Computed values

With DFT (r2SCAN), we obtain for HfTe4 [P4/mcc] a Λ at κ_cum/κL = 0.5 (r2SCAN phonon BTE, 300 K) of 42.9 nm and a 4-phonon to total scattering rate ratio for heat-carrying modes (phonon BTE, r2SCAN, 300 K) of 2.8 %.

With DFT-PBEsol, we obtain for Li2AuSn [F-43m] a V/N of 16.7 Å³/atom. When it is measured, the volume is 16.68 Å³/atom (diffraction).

Calculations on Zr3Te4S2 [C2/m] (temperature: 300) with Boltzmann equation in r²SCAN+rVV10 (remark: without scattering by electrons; metallic, and in good metals electrons carry most of the heat; the lattice part leaves out scattering by electrons, so may be too high) yield a BTE-calculated mean phonon thermal conductivity κph at 300 K using the r²SCAN functional of 4.72 W/(m K), a κ_lat along the lowest-conductivity axis (T = 300 K, r2SCAN+rVV10) of 1.10 W/(m K) and a r2SCAN Boltzmann-transport lattice thermal conductivity anisotropy (highest/lowest direction) at 300 K of 7.22.

Calculations on SrTa2N4 [Cmcm] with DFT (r2SCAN) yield a net magnetic moment μ of 0.00 Bohr magnetons per atom.

Calculations on warwickite-type MgGaO(BO3) (gap: HSE06, wavelength: 589, thickness: 500) with r²SCAN with independent particles and HSE06's gap, where absorption reaches 1 per μm yield a photon energy at which the absorption coefficient reaches 1 μm⁻¹ of 5.44 eV.

Calculations on ZrGe2O6 [P42/mnm] with DFT (r2SCAN) yield a modulus of elasticity in shear of 121 GPa and a tensile modulus of 310 GPa.

With DFT (r2SCAN), we obtain for Tb3OsB7 [Cmcm] (remark: 4f levels left out) a calculated band gap Eg of 0.00 eV.

Calculations on CeMg2Rh [Cmcm] with DFT (r2SCAN) yield a ΔEf of -0.44 eV per atom.

With DFT (r2SCAN), we obtain for MgTi3O [Cmcm] a V/N of 14.8 Å³/atom.

Calculations on zinc orthosilicate-III with ensemble Monte Carlo (on r²SCAN's valleys corrected by HSE06) yield an electron ⟨v⟩ over the first 50 nm travelled at F = 300 kV/cm of 1.41 10⁷ cm/s and an electron drift velocity under an applied field of 300 kV/cm of 1.46 10⁷ cm/s.

With revTPSS, we obtain for Mn3Al4 [I4/mmm] a V/N of 12.5 Å³/atom.

With r²SCAN+rVV10, we obtain for La2H3O [Pn-3m] a net magnetic moment μ of 0.00 Bohr magnetons per atom.

With r²SCAN+rVV10, we obtain for Cd4B6O13 [I-43m] a modulus of elasticity in shear of 69 GPa and a tensile modulus of 184 GPa.

With DFT (r2SCAN), we obtain for Mg2VN3 [Cmc21] a ΔEf of -1.16 eV per atom.

With DFT (r2SCAN), we obtain for Mg3Ti2O7 [Cmc21] a BTE-calculated LTC along the a axis at 300 K using r2SCAN of 3.60 W/(m K), a phonon thermal conductivity along b at 300 K from r²SCAN Boltzmann transport calculations of 4.04 W/(m K), a c-axis κ_lat at 300 K from first-principles Boltzmann transport (r²SCAN) of 3.73 W/(m K), a Λ at κ_cum/κL = 0.5 (r2SCAN phonon BTE, 300 K) of 20.5 nm, a lattice contribution to the thermal conductivity at 300 K (directional average, single isotope per element, r2SCAN + BTE) of 3.80 W/(m K) and a 4-phonon to total scattering rate ratio for heat-carrying modes (phonon BTE, r2SCAN, 300 K) of 12.9 %.

Calculations on the (001) facet of HoZnIn5 [P4/mmm] with r²SCAN+rVV10 yield a work function Φ of 4.35 eV.

Calculations on MgB4 (magnesium tetraboride) [Pnma] (temperature: 900, bands: hse06, carriers: electrons, doping: 19) with AMSET without the carriers' screening of phonons (r²SCAN's bands fitted to HSE06's, with spin-orbit coupling) yield a Seebeck coefficient calculated with AMSET at 900 K and an electron concentration of 10¹⁹ cm⁻³ of -460 uV/K, an AMSET power factor at 900 K and optimal electron doping of 33.2 μW/(cm K²), an n-type PF_max at 900 K (AMSET, best axis) of 73.0 μW/(cm K²), a thermoelectric power factor (PF) anisotropy ratio, best/worst axis, with electron doping optimised for the best axis (AMSET, T = 900 K) of 8.2 and a peak dimensionless figure of merit for electron carriers at 900 K with an assumed phonon thermal conductivity κph of 1.48.

Calculations on LiNi2O4 [Imma] (temperature: 300, mass of: Li, mass: 23.0) with Boltzmann equation in r²SCAN+U, with Li's mass set to 23 (remark: without scattering by spins) yield an average lattice thermal conductivity at 300 K (BTE, r2SCAN+U) with the atomic mass of one element changed of 23.99 W/(m K), a lattice thermal conductivity along the most conductive direction at 300 K from the Boltzmann transport equation (r2SCAN+U, atomic mass of one element changed) of 28.08 W/(m K), a κ_lat along the lowest-conductivity axis (T = 300 K, BTE, r²SCAN+U, mass of one atomic species changed) of 21.59 W/(m K), a ratio of highest to lowest directional lattice thermal conductivity at 300 K from the Boltzmann transport equation with r2SCAN+U and a modified atomic mass for one element of 1.30, an average κL without isotope scattering at 300 K (r2SCAN+U BTE, one element's mass changed) of 24.80 W/(m K) and a r²SCAN+U phonon BTE thermal conductivity in the a direction at 300 K with a modified mass for one atomic species of 21.59 W/(m K).

Calculations on TiP-type zirconium monoarsenide with DFT-PBEsol yield a room-temperature resistivity of 30.8 micro-ohm cm. When ZrAs (P63/mmc) is measured, the resistivity is 393 μΩ cm (powder, 300 K, four-lead).

Calculations on LaMn2P2 [I4/mmm] with DFT (r2SCAN) yield a modulus of elasticity in shear of 40 GPa and a tensile modulus of 102 GPa.

Calculations on CuAlBr4 (cuprous aluminum tetrabromide) [P-42c] with Meep, on r²SCAN with the gap of HSE06 yield a polarization extinction ratio (PER) of the wire grid at 193 nm of 6.9 dB and an optical transmission through the wire-grid polarizer (WGP) at 193 nm of 65 %.

Calculations on Pt3Au2 [R-3m] with G₀W₀@r²SCAN yield a G0W0 electron lifetime at 2 eV of 6.7 fs, a mean free path for inelastic scattering of 2 eV electrons at the G0W0 level of 9.2 nm, a mean free path for inelastic scattering of 5 eV electrons at the G0W0 level of 2.79 nm, an inelastic lifetime τ of 2 eV holes in the G0W0 approximation of 3.3 fs and an inelastic mean free path (IMFP) of 2 eV holes from G₀W₀ of 1.2 nm.

Calculations on Rb3Se5 [P1] with DFT (r2SCAN) yield a net magnetic moment μ of 0.00 Bohr magnetons per atom.

With DFT (r2SCAN), we obtain for Cd4Al6O12Te [I-43m] a r2SCAN electronic dielectric constant of 3.29.

With r²SCAN+rVV10, we obtain for the (14-50) facet of Li3AlH6 (trilithium hexahydroaluminate) [R-3] a surface energy γ of 0.58 J m⁻².

Calculations on ScInSn [Cmcm] with DFT (r2SCAN) yield a net magnetic moment μ of 0.00 Bohr magnetons per atom.

Calculations on Y2Hf2O5S2 [I4/mmm] with DFT (r2SCAN) yield a K0 of 142 GPa.

Calculations on rhombohedral BiAlO3 with hybrid DFT (HSE06) yield an a-axis lattice thermal conductivity at 300 K (BTE, HSE06) of 4.31 W/(m K), a lattice thermal conductivity along the b axis at 300 K from the Boltzmann transport equation with HSE06 of 4.31 W/(m K), a c-axis κl at T = 300 K obtained by solving the BTE at the HSE06 level of 4.45 W/(m K), a Λ50 at 300 K (phonon BTE, HSE06) of 27.4 nm, an average isotopically pure lattice thermal conductivity at 300 K (BTE, HSE06) of 4.36 W/(m K) and a four-phonon scattering fraction for heat-carrying phonons at 300 K (BTE, HSE06) of 19.0 %.

Calculations on Hf5N2 [C2/c] with DFT (r2SCAN) yield a ΔEf of -1.16 eV per atom.

Calculations on GdY2Ni9 [R-3m] with DFT (r2SCAN) yield a largest atomic magnetic moment of 7.10 Bohr magnetons, a volume magnetization μ0M of 0.36 T, a magnitude of the spin polarization at the Fermi level of 36 % and an E(lowest non-FM order) − E(FM) of -59 meV per magnetic atom.

Calculations on ordered Mg0.4Hg0.2Zn0.4Se [C2] (temperature: 300, grain: 20) with DFT (r2SCAN) yield a c-axis κ_lat at 300 K from first-principles Boltzmann transport (r²SCAN) of 2.51 W/(m K).

With r²SCAN+rVV10, we obtain for Sc4GeTe4 [C2/m] a V/N of 26.5 Å³/atom.